Calculated properties

monoclinic In<sub>8</sub>Mg<sub>2</sub>Ca (space group C2/m)
functional: DFT (r2SCAN)
worst-axis resistivity scaling figure of merit ρ<sub>0</sub> × λ: 14.5 ×10⁻¹⁶ Ω m²

monoclinic C<sub>4</sub>H<sub>17</sub>N<sub>2</sub>O<sub>12</sub>P<sub>3</sub>Zn<sub>2</sub> (space group Pc)
functional: r2SCAN+rVV10
bulk modulus: 38 GPa

AlVO4 (space group C2221)
functional: DFT (r2SCAN)
electronic band gap at the r2SCAN level without SOC: 3.77 eV

monoclinic vanadium diarsenide (space group C2/m)
functional: DFT (r2SCAN)
second-order elastic constant C<sub>46</sub>: 12.1 GPa

V6CoSi (space group Pm-3)
functional: DFT (r2SCAN)
V-site V<sub>zz</sub>: 3.38 ×10²¹ V/m²
η<sub>Q</sub>(V): 0.76
abs(C<sub>Q</sub>) for V: 4.25 MHz
V NQR frequency ν<sub>NQR</sub> (highest line): 0.855 MHz
Co-site V<sub>zz</sub>: 0.79 ×10²¹ V/m²
η<sub>Q</sub>(Co): 0.72

Mn2WGe (space group Pmmm)
functional: DFT (r2SCAN)
Fermi-level density of states g(E<sub>F</sub>) in the presence of SOC: 0.48 per eV per atom

orthorhombic praseodymium cuprate (space group Cmce)
functional: r2SCAN+U
remark: 4f levels left out
calculated energy gap: 1.74 eV

orthorhombic Sn<sub>5</sub>Rh<sub>3</sub>Tb<sub>2</sub> (space group Cmc2<sub>1</sub>)
functional: DFT (r2SCAN)
bulk modulus: 110 GPa

orthorhombic Al<sub>4</sub>PdSr (space group Cmcm)
functional: DFT (r2SCAN)
density of electronic states at ε<sub>F</sub>: 0.30 per eV per atom

thortveitite-type manganese pyrophosphate
functional: GW (G₀W₀@r2SCAN)
calculated energy gap: 6.30 eV

tetragonal Al<sub>2</sub>CuNi<sub>5</sub> (space group I4/mmm)
functional: DFT (r2SCAN)
mean Bader atomic volume of nickel: 13.2 Å^3
mean Bader atomic volume of copper: 12.3 Å^3
mean Bader atomic volume of aluminum: 5.2 Å^3

Ca2Pd4AlSi3 (space group P-4m2)
functional: DFT (r2SCAN)
calculated energy gap: 0.00 eV

rhombohedral NpNiAg<sub>2</sub>O<sub>6</sub> (space group R-3)
functional: r2SCAN+U
n(Ag 4d) per atom summed over filled states: 9.7
band center ε_4d − E<sub>F</sub> of occupied Ag states: -2.05 eV
n(Ni 3d) per atom summed over filled states: 8.1
band center ε_3d − E<sub>F</sub> of occupied Ni states: -3.03 eV
n(Np 6d) per atom summed over filled states: 1.8
band center ε_6d − E<sub>F</sub> of occupied Np states: -4.29 eV

CaLa3Ru (space group Pmmm)
functional: DFT (r2SCAN)
calculated energy gap: 0.00 eV

tetragonal K<sub>2</sub>TeI<sub>2</sub>Cl<sub>4</sub> (space group I4/m)
functional: r2SCAN + spin-orbit coupling
VB spin splitting: 0.00 meV
linear-in-k valence-band spin-splitting parameter: 0.00 eV Å
SOC-induced conduction-band spin splitting: 0.00 meV
spin-splitting coefficient α<sub>CB</sub>: 0.00 eV Å

Ti2CrIr (space group P4/mmm)
functional: DFT (r2SCAN)
density of electronic states at ε<sub>F</sub>: 0.46 per eV per atom

hexagonal Ga<sub>2</sub>CuZr<sub>6</sub> (space group P-62m)
functional: DFT (r2SCAN)
calculated energy gap: 0.00 eV

beta-chromium oxyhydroxide (space group Pmn2<sub>1</sub>)
functional: r2SCAN+U
bulk modulus: 182 GPa
measured: bulk modulus = 191 GPa (300 K, synchrotron X-ray diffraction to 6.2 GPa)

orthorhombic Mn<sub>2</sub>Y<sub>3</sub>Ge<sub>7</sub> (space group Cmmm)
functional: DFT (r2SCAN)
Mn-site V<sub>zz</sub>: -1.44 ×10²¹ V/m²
η<sub>Q</sub>(Mn): 0.25
abs(C<sub>Q</sub>) for Mn: 11.5 MHz
Mn NQR frequency ν<sub>NQR</sub> (highest line): 3.40 MHz

MgCdTe2 (space group P-4m2)
functional: r2SCAN+rVV10
energy offset between the first and second valence bands: 0.00 eV

EuGa2Se2S2 (space group Cccm)
functional: r2SCAN+rVV10
n(Se 4p) per atom summed over filled states: 4.5
centre of gravity of the occupied Se 4p states with respect to the top of the valence band: -4.08 eV
n(S 3p) per atom summed over filled states: 4.6
centre of gravity of the occupied S 3p states with respect to the top of the valence band: -4.34 eV

tetragonal Zn<sub>5</sub>Au<sub>4</sub>Ir (space group P4/mmm)
functional: DFT (r2SCAN)
remark: metallic, and in good metals electrons carry most of the heat
B/G ratio: 4.36
v<sub>l</sub>: 3.68 km s⁻¹
transverse sound velocity: 1.54 km s⁻¹
average acoustic velocity: 1.74 km s⁻¹
Debye temperature: 210 K
minimum lattice thermal conductivity κ<sub>min</sub>: 0.61 W/mK

monoclinic Au<sub>5</sub>Ag<sub>2</sub>Pd<sub>5</sub> (space group C2/m)
functional: DFT (r2SCAN)
interband ε<sub>2</sub> averaged over 800–2500 nm: 24

monoclinic vanadium(III) metaphosphate (space group Cc)
functional: r2SCAN+U
second-order elastic constant C<sub>11</sub>: 125 GPa
second-order elastic constant C<sub>12</sub>: 41.7 GPa
second-order elastic constant C<sub>13</sub>: 21.0 GPa
second-order elastic constant C<sub>22</sub>: 133 GPa
second-order elastic constant C<sub>23</sub>: 34.9 GPa
second-order elastic constant C<sub>33</sub>: 91.8 GPa

orthorhombic SrNi<sub>2</sub>FeP<sub>3</sub>O<sub>12</sub> (space group Imma)
functional: hybrid DFT (HSE06)
magnitude of the largest Fe magnetic moment within atomic spheres: 4.08 μB
magnitude of the largest Ni magnetic moment within atomic spheres: 1.73 μB

tetragonal Ga<sub>2</sub>PdIr (space group P4/mmm)
functional: DFT (r2SCAN)
heat of formation: -0.51 eV/atom

monoclinic AlMg<sub>3</sub>Sr (space group P2<sub>1</sub>/m)
functional: DFT (r2SCAN)
plasma frequency ω<sub>p</sub>: 3.53 eV
rms band velocity at the Fermi level: 5.19 ×10⁵ m/s
product of resistivity and mean free path: 22.4 ×10⁻¹⁶ Ω m²
ω<sub>p</sub>,min: 2.94 eV
ω<sub>p</sub>,max: 4.26 eV
ρλ along the most favorable axis: 17.1 ×10⁻¹⁶ Ω m²

Li3NpO4 (space group I4/mmm)
functional: r2SCAN+U
V/N: 10.4 Å³/atom

Fr2AuI5 (space group I4mm)
functional: r2SCAN+rVV10
minimum gold–iodine bond distance d<sub>min</sub>: 2.69 angstrom
minimum francium–iodine bond distance d<sub>min</sub>: 3.97 angstrom

tetragonal CrV<sub>2</sub>B<sub>2</sub> (space group P4/mbm)
functional: DFT (r2SCAN)
mean Bader atomic volume of vanadium: 8.7 Å^3
mean Bader atomic volume of chromium: 10.7 Å^3
mean Bader atomic volume of boron: 9.6 Å^3

LaTiO2N (space group Imma)
functional: DFT (r2SCAN)
hole effective mass along b: 0.49 mₑ
hole effective mass along the c axis: 2.9 mₑ
effective mass of holes in the a direction: 3.2 mₑ

C13H13NO4 (space group C2)
functional: r2SCAN+rVV10
n(C 2p) per atom summed over filled states: 2.8
centre of gravity of the occupied C 2p states with respect to the top of the valence band: -4.36 eV
n(H 1s) per atom summed over filled states: 0.7
centre of gravity of the occupied H 1s states with respect to the top of the valence band: -5.25 eV
n(O 2p) per atom summed over filled states: 4.5
centre of gravity of the occupied O 2p states with respect to the top of the valence band: -3.50 eV